{"compound": "AsN₆Sb", "space_group": "R3, rhombohedral", "system": "+0.5% [11-20] uniaxial strain", "method": "PBEsol", "energy relative to the unstrained structure [meV atom⁻¹]": 0.071, "σ (uniaxial, tension positive) [GPa]": 0.388}
{"compound": "CrMo3Ru2", "space_group": "R-3m", "system": "-2.4% biaxial strain in the (11-20) plane", "method": "r2SCAN", "cell length c [Å]": 11.65, "ρ_calc [g/cc]": 10.54, "mean distance to the closest neighbouring atom [Å]": 2.544, "minimum first-shell distance around Cr [Å]": 2.406, "longest Cr bond length in the first coordination shell [Å]": 2.436, "strain perpendicular to the (11-20) plane [%]": 2.204}
{"compound": "ordered Mg₀.₇₅Zn₀.₂₅O", "space_group": "C2/m, monoclinic", "system": "biaxial ε_∥ = +1.5%, (100) plane", "method": "r2SCAN", "energy relative to the unstrained structure [meV atom⁻¹]": 5.011, "mean in-plane normal stress in the tension-positive convention [GPa]": 5.771}
{"compound": "BaEu₄Y intermetallic", "space_group": "P4/mmm, tetragonal", "system": "in the BaEu₄Ca lattice", "method": "SevenNet-l3i5 (machine-learned potential)", "remark": "without LO-TO splitting", "highest Γ-point phonon frequency [cm^-1]": 95}
{"compound": "calcium gold boride (Ca₂AuB)", "space_group": "R3m, rhombohedral", "system": "in the Ca₂IrB lattice", "method": "HSE06", "density of states within about 0.2 eV of the Fermi energy [states/eV per atom]": 0.573}
{"compound": "TaTiZn₄ intermetallic", "space_group": "Pmmm, orthorhombic", "method": "PBEsol", "density of states within about 0.2 eV of the Fermi energy [states/eV per atom]": 0.638, "G_H [GPa]": 90.86, "isotropic Young's modulus in the Voigt–Reuss–Hill (VRH) scheme [GPa]": 224.3, "direction-averaged ω_p [eV]": 3.225, "(ρλ)_avg over directions [10⁻¹⁶ Ω m²]": 15.53, "VRH Poisson's ratio": 0.234}
{"compound": "AlClH", "space_group": "I4/mmm, tetragonal", "system": "in the InHCl lattice", "method": "r2SCAN", "remark": "without LO-TO splitting", "highest Γ-point phonon frequency [cm^-1]": 4403}
{"compound": "CaPdBi2O6", "space_group": "R3", "method": "HISS", "theoretical direct band gap [eV]": 3.145}
{"compound": "CaMnCr4Se8", "space_group": "F-43m", "system": "+1% uniaxial strain along [111], other dimensions held", "method": "HISS", "theoretical bandgap energy [eV]": 1.59}
{"compound": "AlCdGaS₂SeTe", "space_group": "P1, triclinic", "method": "vdW-DF3-opt2", "theoretical bandgap energy [eV]": 1.46}
{"compound": "AgLaCuGa₂ intermetallic", "space_group": "I-4m2, tetragonal", "method": "MACE-MPA-0 (machine-learned potential)", "mean atomic volume [Å³ per atom]": 20.3}
{"compound": "AsBSi₂", "space_group": "I-42d, tetragonal", "system": "biaxial ε_∥ = +0.5%, (100) plane", "method": "PBEsol", "mean atomic volume [Å³ per atom]": 16.2}
{"compound": "BrClPb₂Te", "space_group": "C2/m, monoclinic", "method": "r2SCAN+rVV10", "CBM effective mass [m_e]": 0.25}
{"compound": "In₃Na₃S₅Se", "space_group": "P31m, trigonal", "system": "1 GPa", "method": "LDA", "theoretical bandgap energy [eV]": 1.55}
{"compound": "GeI₆TlY", "space_group": "P312, trigonal", "method": "SOGGA11-X", "theoretical direct band gap [eV]": 5.165}
{"compound": "FH₂Na₃", "space_group": "Immm, orthorhombic", "system": "1.5 GPa", "method": "HSE06", "remark": "without LO-TO splitting", "highest Γ-point phonon frequency [cm^-1]": 891}
{"compound": "Ir3PtGe4", "space_group": "P4/mmm", "method": "PET-OMAD-S (machine-learned potential)", "ΔH_f [eV per atom]": -0.05}
{"compound": "ZnInGaSeS2Te", "space_group": "P1", "method": "HSE06", "remark": "doubtful: it includes the strain energy of another functional's geometry", "ΔE_mix vs. P1 ZnInGaSe₃Te and P1 ZnInGaS₃Te [meV atom⁻¹]": 2.147}
{"compound": "Nb₇Pt intermetallic", "space_group": "P4/mmm, tetragonal", "method": "PBEsol", "remark": "doubtful: the average over energy may be far from the value at the Fermi level itself, and can even change the other way", "density of states within about 0.2 eV of the Fermi energy [states/eV per atom]": 0.749}
{"compound": "RhScAl2S6", "space_group": "R-3", "method": "r2SCAN+D3(BJ)", "ε_s": 17.3}
{"compound": "Cd₂Mg₄OSTe₄", "space_group": "C2, monoclinic", "method": "r2SCAN", "ΔH_f [eV per atom]": -1.06}
{"compound": "tungsten vanadium carbide (W₃VC₄)", "space_group": "Pmm2, orthorhombic", "method": "r2SCAN", "ΔH_f [eV per atom]": -0.22}
{"compound": "cesium copper selenide (CsCuSe)", "space_group": "Cmcm, orthorhombic", "system": "-1.2% [100] uniaxial strain", "method": "PBE0+SOC", "lowest optical-branch frequency at the BZ center (negative for an imaginary mode) [cm^-1]": 23.52}
{"compound": "yttrium gold telluride (Y₂Au₂Te)", "space_group": "P-6m2, hexagonal", "method": "HSE06", "lowest optical-branch frequency at the BZ center (negative for an imaginary mode) [cm^-1]": 46.04}
{"compound": "NiAu₇ intermetallic", "space_group": "Fm-3m, cubic", "method": "MS-B86bl", "theoretical bandgap energy [eV]": 0.00}
{"compound": "Na2HgSiS2Se2", "space_group": "Fmm2", "method": "LDA", "mean atomic volume [Å³ per atom]": 25.0}
{"compound": "BLiO₂", "space_group": "Cc, monoclinic", "method": "mBJ", "theoretical direct band gap [eV]": 7.924, "expt.": "BLiO2 (P21/c): optical gap 7.56 eV (vacuum-UV transmission cutoff)"}
{"compound": "As₃In₄N", "space_group": "P3m1, trigonal", "system": "6 GPa", "method": "r2SCAN", "remark": "without LO-TO splitting", "highest Γ-point phonon frequency [cm^-1]": 532}
{"compound": "CaPt2Sn", "space_group": "P4/mmm", "method": "PBEsol", "ΔH_f [eV per atom]": -0.65}
{"compound": "W₂IrCu intermetallic", "space_group": "I4/mmm, tetragonal", "method": "MACE-MPA-0 (machine-learned potential)", "mean atomic volume [Å³ per atom]": 14.6}
{"compound": "ZrIn3", "space_group": "I4/mmm", "system": "+2.4% biaxial strain in the (001) plane, other dimensions held", "method": "HSEsol", "lowest optical-branch frequency at the BZ center (negative for an imaginary mode) [cm^-1]": 74.09}
{"compound": "cubic perovskite BaFeO₃", "system": "biaxial ε_∥ = +1.2%, (111) plane", "method": "HISS", "net magnetic moment μ [μ_B/atom]": 0.80, "expt.": "unstrained BaFeO3 (cubic perovskite, Pm-3m): saturation moment per atom 0.7 μB (powder, in a saturating field, magnetisation)"}